Formula & Symmetry & System & Method & Remark & Ionization energy [eV] & experiment \\
\hline
HfPtS4 & P2/m, monoclinic & 2D sheet, 2-layer & PBE+D3(BJ) & doubtful: the cells may differ in a second way, such as a distortion that only some of them made, so their differences needn't come from the stated change & 6.1 & - \\
α-GeSe & Pnma & sheet, 1 layer & DFT (LDA) & - & 5.0 & GeSe (orthorhombic (GeS-type, Pnma)): ionisation energy = 5.47 eV (photoemission) \\
YInTeSe & R3m & (11-20) surface, 4.2 Å film & DFT (PBEsol) & - & 5.0 & - \\
GeSiN2O & Cc, monoclinic & (010) slab, 5.6 Å thin film & DFT (LDA) & - & 6.5 & - \\
Bi2O2Se & I4/mmm, tetragonal & (101) slab, 3.7 Å thin film & PBE+D4 & - & 5.1 & Bi2O2Se (I4/mmm): ionisation energy = 5.1 eV (n-type, valence band level) \\
Ba2BiTaO6 & C2/m, monoclinic & (010) slab, 6.0 Å thin film & AM05 & - & 4.9 & - \\
BN & - & sheet & HSE06@PBE & - & 6.6 & - \\
β-GaS & - & 2D sheet, 2-layer & DFT (LDA) & - & 5.9 & GaS (P63/mmc): ionisation energy = 6.5 eV \\
Y2O3 & R-3c & (0001) surface, 12.5 Å film & DFT (LDA) & - & 3.8 & - \\
SnZnSe2 & R3m, rhombohedral & 2D sheet, 2-layer & HSE06@PBE & doubtful & 5.2 & - \\
alpha-cristobalite SiO2 & P41212 & (100) surface, 7.6 Å film & DFT (r2SCAN) & - & 8.4 & SiO2 (amorphous): ionisation energy = 9.4 eV \\
Sb3GaSe4Te2 & Cm, monoclinic & 2D sheet, 2-layer & DFT (LDA) & doubtful & 4.8 & - \\
GaAlN2 & P-4m2, tetragonal & (100) slab, 4.7 Å thin film & PBE0@PBE & - & 6.6 & - \\
ScInN2 & P4/mmm, tetragonal & (110) slab, 9.1 Å thin film & DFT (r2SCAN) & - & 3.9 & - \\
InGaO3 & R-3, rhombohedral & (0001) slab, 9.4 Å thin film & DFT (PBE) & - & 6.4 & - \\
HfSSe & P3m1 & sheet, 4 layers & PBE+D3(BJ) & doubtful & 5.7 & - \\
wurtzite HgTe & P63mc & (10-10) surface, 8.0 Å film & DFT (PBE) & - & 4.8 & HgTe (F-43m): ionisation energy = 5.5 eV (photoelectric threshold) \\
SnSi3 & P2/m, monoclinic & (100) slab, 22.8 Å slab, dangling bonds saturated with H & SCAN & - & 4.4 & - \\
GeSb2SeTe3 & - & 2D sheet & DFT (r2SCAN) & doubtful & 4.4 & - \\
W2S3Se & Pmn2_1, orthorhombic & 2D sheet, number of layers: 1 & r²SCAN+rVV10 & doubtful & 5.5 & - \\
In2GaSe3 & P1, triclinic & 2D sheet, number of layers: 1 & r²SCAN+D3(BJ) & - & 6.2 & - \\
Al3P2As & Imm2, orthorhombic & (010) slab, 11.8 Å thin film & DFT (r2SCAN) & - & 5.7 & - \\
SnSi2Ge3 & Imm2, orthorhombic & (010) slab, 18.2 Å slab, dangling bonds saturated with H & HSE06@PBE & - & 4.4 & - \\
SnSSe & P-3m1, trigonal & 2D sheet, 2-layer & HSE06@PBE & doubtful & 6.8 & - \\